Computed values

With RPBE, we obtain for AlWN2 in Pmm2 a volume of 9.9 Å3/atom.

Calculations on MoZrGeSi3 in Amm2 (-0.75% uniaxial strain along [100]) with PET-OMAD-S (machine-learned potential) yield a volume of 15.0 Å3/atom.

Experimentally, unstrained CoMo2S4 (C2/m) has a volume of 15.82 Å³/atom (diffraction). Calculations on CoMo2S4 in C2/m (+1% biaxial strain in the (010) plane) with DFT-PBE yield a volume of 15.5 Å3/atom.

With PET-MAD-S 1.6 (machine-learned potential), we obtain for InBAsSb in R3m (remark: doubtful: it relaxed to a cell whose proportions differ from the given one's by over 8%) a volume of 22.3 Å3/atom.

Calculations on ordered InP0.5As0.5 in P-4m2 (+1.5% biaxial strain in the (001) plane) with PET-OMat-S (machine-learned potential) yield a volume of 28.4 Å3/atom.

Measurements on Mg2NF (I41/amd) find a volume of 11.00 Å³/atom (diffraction). Calculations on Mg2NF in R3m with DFT-PBEsol yield a volume of 13.3 Å3/atom.

Measurements on Co (Fm-3m) find a volume of 11.17 Å³/atom (diffraction). With DFT-PBEsol, we obtain for Co in Fm-3m (spins ferromagnetic) a volume of 10.5 Å3/atom.

With DFT-PBEsol, we obtain for Ca3Ag3SbPAs in P-6 (+0.5% biaxial strain in the (0001) plane) a volume of 21.3 Å3/atom.

With SevenNet-l3i5 (machine-learned potential), we obtain for ordered Al0.25In0.75Bi in P-43m a volume of 38.9 Å3/atom.

With rev-vdW-DF2, we obtain for PbGe2SnTe5 in P3m1 (P3m1 order with 20% unlike pairs) a volume of 30.3 Å3/atom.

With rVV10, we obtain for WTiMo2Te8 in Pmm2 a volume of 26.9 Å3/atom.

Calculations on BiAs in R3m with revPBE yield a volume of 29.8 Å3/atom.

Calculations on Ti5HfN6 in P2/m (-3.6% biaxial strain in the (001) plane) with GFN1-xTB (tight binding) yield a volume of 8.9 Å3/atom.

With SevenNet-0 (machine-learned potential), we obtain for InNi2Ce2 in P4/mbm a volume of 20.5 Å3/atom.

Calculations on Zr3N2O3 in Cmc2_1 (-2.25% biaxial strain in the (001) plane) with DFT-PBE yield a volume of 14.2 Å3/atom.

When TaC (Fm-3m) is measured, the volume is 11.04 Å³/atom (diffraction). With DFT-PBEsol, we obtain for rock salt TaC a volume of 11.0 Å3/atom.

With DFT-PBE, we obtain for NbWO5 in Pmmm a volume of 13.8 Å3/atom.

Calculations on RuMo in P4/mmm with r2SCAN+rVV10 yield a volume of 14.5 Å3/atom.

Calculations on ordered CdS0.2Te0.8 in R3m with SevenNet-l3i5 (machine-learned potential) yield a volume of 34.3 Å3/atom.

Calculations on HfSi2N4 in Pm (-2% uniaxial strain along [010]) with DFT (LDA) yield a volume of 11.7 Å3/atom.

With DFT (LDA), we obtain for SnSi5C2Ge4 in Cm (+0.8% uniaxial strain along [100]) a volume of 17.5 Å3/atom.

Calculations on Cu2Ni in Fm-3m with DFT-PBE yield a volume of 13.8 Å3/atom.

Calculations on ordered MgS0.2Te0.8 in R3m with DFT-PBEsol yield a volume of 31.0 Å3/atom.

With SevenNet-0 (machine-learned potential), we obtain for TiNb2TaO8 in Pm a volume of 11.9 Å3/atom.

With DFT-PBEsol, we obtain for AlGa2P3 in I-4m2 (-0.5% uniaxial strain along [100]) a volume of 20.2 Å3/atom.

Calculations on NbTaZr2Si4 in P2/m (-2% biaxial strain in the (100) plane) with DFT-PBEsol yield a volume of 17.5 Å3/atom.

With PET-OMat-S (machine-learned potential), we obtain for Pt2SnHfS8 in C2/m a volume of 22.2 Å3/atom.

Calculations on Ba3Si4 in P4_2/mnm (+1.5% biaxial strain in the (110) plane) with PET-MAD-S 1.6+D3(BJ) (machine-learned potential) yield a volume of 30.7 Å3/atom.

With PET-OMat-S (machine-learned potential), we obtain for cubic perovskite SrCsF3 a volume of 22.5 Å3/atom.

In the lab, Ru2Sr3O7 (I4/mmm) shows a volume of 12.96 Å³/atom (diffraction). Calculations on tetragonal Ru2Sr3O7 with DFT-PBE yield a volume of 13.4 Å3/atom.

Experimentally, unstrained SiO2 (P3121) has a volume of 12.62 Å³/atom (diffraction). With Vashishta (force field), we obtain for alpha-quartz SiO2 in P3_121 (-1% biaxial strain in the (0001) plane) a volume of 12.4 Å3/atom.

Calculations on ordered Hf0.5Zr0.5O2 in P-4m2 with SevenNet-0 (machine-learned potential) yield a volume of 11.5 Å3/atom.